Computed values

| Formula | Space group | System | Theory | Calculated band-gap energy [eV] | measured |
|---|---|---|---|---|---|
| PbPo | Fm-3m | - | HSE12s | 0.62 | - |
| (11-20) AuCMn2 surface | No. 166 | t_film = 7.2 Å | PBEsol | 0.00 | - |
| OsTe2 | No. 58 | - | HISS | 1.35 | - |
| (001) AsAuBi surface | No. 198 | t_film = 9.8 Å | BLYP | 0.00 | - |
| (100) O4Pb3 surface | No. 55 | t_film = 13.6 Å | LDA | 1.34 | bulk O4Pb3 (red lead, P42/mbc): band gap = 2.14 eV |
| (11-20) CsHSe surface | No. 160 | t_film = 8.4 Å | sX-LDA | 3.04 | - |
| (010) BiBrCaS2 surface | No. 12 | t_film = 4.0 Å | HSE06 | 3.46 | - |
| B2Mo2Ta | No. 127 | - | PBEsol+DMFT | 0.00 | - |
| (11-20) AsC2Cr4Ge surface | No. 187 | t_film = 5.9 Å | PBEsol+DMFT | 0.00 | - |
| As2Cu2Sr | No. 129 | - | HSE06 | 0.00 | As2Cu2Sr (I4/mmm): band gap = 0 eV (metallic, no gap) |
| Ba2GaSn4Zn3 | No. 115 | - | r2SCAN | 0.00 | - |
| Se5TeY5 | No. 12 | - | HSE06 | 0.00 | - |
| (010) AlIn2Sb3 surface | No. 8 | t_film = 8.6 Å | HSE12s+SOC | 0.00 | - |
| (110) quaternary Heusler CoMnRhSn surface | - | t_film = 4.3 Å | PBEsol | 0.00 | - |
| (11-20) BaSiSnSrZn2 surface | No. 156 | t_film = 8.9 Å | HSE06 | 0.66 | - |
| MoCo2 | - | (001) film, about 8 Å thick ({0001} on the underlying hexagonal axes), with Ru for the outermost Co | HISS | 0.00 | - |
| (001) C2MoU surface | No. 62 | t_film = 5.5 Å | SG4 | 0.00 | - |
| W2ReS6 | Cm | sheet, 1 layer | r2SCAN+D3(BJ) | 0.00 | - |
| In3AlN3P | Cm | (010) surface, 7.1 Å film | PBEsol | 0.30 | - |
| (010) BaO3Pd surface | No. 12 | t_film = 5.6 Å | HSE06 | 3.15 | - |
| Be4HfZr | No. 12 | - | HSE06 | 0.00 | - |
| NiRb2Sb2 | - | film with its surfaces parallel to the (100) planes, thickness ≈ 7 Å, indices referred to the ordered cell | HSE06 | 1.24 | - |
| Ga2P4Sr3 | No. 15 | - | PBEsol | 0.98 | - |
| (001) Ge2Hf2NbTa surface | No. 71 | t_film = 7.3 Å | HSE06 | 0.00 | - |